DFT-r2SCAN predicts that tetragonal SrMo2Ge2 in I4/mmm has a formation energy of -0.24 eV/atom. r2SCAN+rVV10 gives CaNbN2 in R-3m a formation energy of -1.45 eV/atom. DFT-r2SCAN gives rhombohedral Co2Mn3O8 in R3m a formation energy of -1.73 eV/atom. DFT-r2SCAN predicts that tetragonal Ti2WRu4Si in P4/mmm has a formation energy of -0.58 eV/atom. r2SCAN+rVV10 gives GaRuO4 in I41md a formation energy of -1.52 eV/atom. DFT-r2SCAN gives tetragonal La2Zr2As2O3 in I4/mmm a formation energy of -2.62 eV/atom. DFT-PBE predicts that NaLa2SbO6 in P21/c has a formation energy of -2.55 eV/atom. r2SCAN+rVV10 predicts that hexagonal Rb2K2AuBi in P-6m2 has a formation energy of -0.38 eV/atom. DFT-r2SCAN gives rhombohedral NaMnV2Se4 in R-3m a formation energy of -1.06 eV/atom. r2SCAN+D3 predicts that zircon-type lutetium phosphate has a formation energy of -3.30 eV/atom. Experiment gives it a formation enthalpy of -1956 kJ/mol (powder, 298.15 K, oxide-melt solution calorimetry). DFT-r2SCAN gives RbBiOF2 in P4/nmm a formation energy of -2.28 eV/atom. r2SCAN+rVV10 gives CuAs2O4 in P42/mbc a formation energy of -1.16 eV/atom.